DFT results

| compound | symmetry | method | theoretical band gap [eV] | experiment |
|---|---|---|---|---|
| BeB2P3 | Imm2 | r2SCAN | 0.0 | - |
| 2H-PbI2 | P-3m1 | DD-r2SCANH with spin-orbit coupling | 2.4 | band gap 2.55 eV (a direct gap, at about 4 K, from the exciton series) |
| K3Na2ThP3 | C2/m | HSE06 | 2.0 | - |
| ordered GeI0.5Cl3.5 | Cm | HSE06 | 3.9 | - |